Calculated properties

Task: estimate the DFT-LDA result for Ca2AlAsO6 [Fm-3m, No. 225].
Answer: conduction-band effective mass 0.39 m₀

Q: What does HSE12s give for corundum-type V2O3 [R-3c]?
A: The magnetization M is 0.8 Bohr magnetons per atom.

Task: estimate the PET-MAD-S 1.6+D3(BJ) (machine-learned potential) result for CsRbAuI [F-43m, No. 216].
Answer: lowest zone-center optical phonon frequency (negative if imaginary) 42.98 cm⁻¹

Experimentally, unstrained SnS (alpha-SnS, orthorhombic Pnma) has a band gap of 1.05 eV.
Q: What does r2SCANh give for SnS [Cmc2_1, No. 36] (-4.5% (001) biaxial strain)?
A: The calculated band gap Eg is 1.5 eV.

Q: What does r2SCAN meta-GGA give for Ga2Al5As5Bi2 [R3m, No. 160] (remark: metallic, and in good metals electrons carry most of the heat; the lattice part leaves out scattering by electrons, so may be too high)?
A: The lowest zone-center optical phonon frequency (negative if imaginary) is 26.14 cm⁻¹, the orientation-averaged phonon thermal conductivity at 300 K is 14.81 W/m·K, the lattice thermal conductivity perpendicular to the c axis at 300 K is 19.57 W/m·K and the mean phonon thermal conductivity κph at 300 K, excluding phonon-isotope scattering is 14.83 W/m·K.

Task: estimate the HSE06 hybrid DFT result for Ag2InGaGeO6 [C2, No. 5].
Answer: cell volume per atom 14 Å³ per atom

Q: What does r2SCAN meta-GGA give for HgMg3SeTe3 [P3m1, No. 156]?
A: The formation energy from the elements is -0.9 eV/atom.

Q: What does DFT (PBEsol) give for Ti2Pt2TlSb [I-42d] (remark: doubtful)?
A: The ε∞ (isotropic average) is 22.12, the orientation-averaged phonon thermal conductivity at 300 K is 8.625 W/m·K, the lattice thermal conductivity perpendicular to the c axis at 300 K is 8.678 W/m·K, the κL,c(300 K) is 8.518 W/m·K, the mean phonon thermal conductivity κph at 300 K, excluding phonon-isotope scattering is 8.706 W/m·K and the static refractive index n(0) averaged over directions is 4.703.